Calculated properties

When a neutral P-on-Pd antisite (4-fold site) in La2Pd3AuP4 (P-4m2) (40-atom cell, from the pure elements) is calculated with SevenNet-0 (machine-learned potential), the E_form is 1.1 eV.
We ran r2SCAN+rVV10 on FePd3 (R-3m) and found that its magnetization M is 1.0 μB/atom. In the lab, FePd3 (Cu3Au type, Pm-3m) shows a saturation moment per atom of 1 μB (approximate value).
When the (10-10) surface of HfPd3Al2 (P-3m1) (11.5 Å film) is calculated with HSE06 (remark: doubtful: it includes the strain energy of another functional's geometry), the surface energy per unit area is 1.7 J/m².
We ran HSE03 on NbPt6In (P4/mmm) and found that its near-Fermi-level density of states (DOS, window half-width ≈ 0.4 eV) is 0.240 states/eV per atom.
We ran PET-MAD-S 1.6 (machine-learned potential) on a neutral In vacancy (site 3 of 5) in In5PAsSb3 (Imm2) (30-atom cell, from the pure elements) and found that its E_form is 2.7 eV.
When MgHgPbGeAs4 (C2) is calculated with GGA-PBEsol, the mean atomic volume is 27 Å³/atom.
We ran WC on WMoRh2 (Pmm2) and found that its near-Fermi-level density of states (DOS, window half-width ≈ 0.4 eV) is 0.783 states/eV per atom.
We ran vdW-DF-cx on an O dopant on a F site in RbAgPtF6 (P312) (x_O = 16.7%) and found that its net spin magnetic moment per cell is 1 Bohr magnetons and its largest single-site spin moment (m_max) is 0.362 Bohr magnetons.
When PbSn4SeTe4 (I4/mmm) is calculated with GGA-PBEsol, the elastic modulus C44 is 14.69 GPa, the Poisson's ratio ν_H in the Hill approximation is 0.258, the polycrystalline longitudinal elastic wave velocity v_l is 3.509 km/s, the transverse sound velocity v_t of the polycrystalline aggregate is 2.004 km/s and the Debye temperature Θ_D from the average sound velocity is 212.1 K. As measured, Pb0.2Sn0.8Se0.2Te0.8 (alloy, Fm-3m) has a Debye temperature of 190.5 K (from elastic constants, from measured sound speeds).
When SrZn3Ga9 (C2/m) is calculated with r²SCAN, the near-Fermi-level density of states (DOS, window half-width ≈ 0.4 eV) is 0.321 states/eV per atom.
When the (10-10) surface of ZrNb2CN2 (P-3m1) (8.2 Å film) is calculated with TM, the near-Fermi-level density of states (DOS, window half-width ≈ 0.2 eV) is 0.352 states/eV per atom.
When Na5Cl4Br (C2/m) is calculated with SevenNet-l3i5 (machine-learned potential), the mean atomic volume is 24 Å³/atom.
We ran r²SCAN on MnCoSn4 (C2/m) (remark: doubtful) and found that its near-Fermi-level density of states (DOS, window half-width ≈ 0.4 eV) is 0.380 states/eV per atom, its spin polarization near E_F is 15.84 % and its largest single-site spin moment (m_max) is 3.970 Bohr magnetons.
We ran MACE-MPA-0 (machine-learned potential) on a RuIr3(10-11) slab (P63/mmc) (slab thickness = 9.6 Å) and found that its surface energy per unit area is 2.8 J/m².
When WTe3O12 (R-3) is calculated with HSE06 (remark: doubtful: it includes the strain energy of another functional's geometry), the energy relative to the composition-weighted average of TeO3 and WO3 in their R-3c forms is 1.431 meV per atom.
When the (100) surface of Zr5NO2 (C2/c) (10.1 Å film) is calculated with r2SCAN+rVV10, the surface energy per unit area is 2.5 J/m².
We ran MACE-MPA-0 (machine-learned potential) on a Mn2Ni4Zn3(0 0 1) slab (C2/m) (slab thickness = 14.7 Å) and found that its surface energy per unit area is 1.4 J/m².
When a neutral P-on-As antisite defect (site 4 of 5) in In7GaP3As5 (P1) (32-site supercell, all Δμ = 0 relative to the elemental phases) is calculated with AM05 (remark: doubtful: it includes the strain energy of another functional's geometry), the E_form is 0.0 eV.
When a Ge dopant on an In site in Li2InGaS4 (I-4) (1 out of 4) is calculated with LMBJ, the net spin magnetic moment per cell is 1 Bohr magnetons and the largest single-site spin moment (m_max) is 0.187 Bohr magnetons.
When tetragonal H4NBr is calculated with LDA, the theoretical band gap is 4.1 eV.
When InAlGa6Sb8 (Fmm2) (long dopant–dopant distance) is calculated with GGA-PBEsol, the pair interaction energy E_int (negative values indicate attraction) is -0.009 eV.
We ran GGA-PBEsol on a Hf2TiIrO8(0 1 0) slab (Cmm2) (slab thickness = 10.1 Å) and found that its surface energy per unit area is 1.0 J/m².
When Mg4TeS3 (Cm) is calculated with r²SCAN, the shear modulus (VRH average) is 18.32 GPa, the Young's modulus (Voigt–Reuss–Hill average) is 49.21 GPa, the energy relative to the composition-weighted average of MgTe and MgS in their P63mc forms is 50.89 meV per atom, the Poisson's ratio ν_H in the Hill approximation is 0.343, the polycrystalline longitudinal elastic wave velocity v_l is 5.373 km/s and the transverse sound velocity v_t of the polycrystalline aggregate is 2.624 km/s.
When an In2Sn5(1 0 0) slab (Immm) (slab thickness = 5.0 Å) is calculated with GAM (remark: doubtful), the near-Fermi-level density of states (DOS, window half-width ≈ 0.2 eV) is 0.630 states/eV per atom.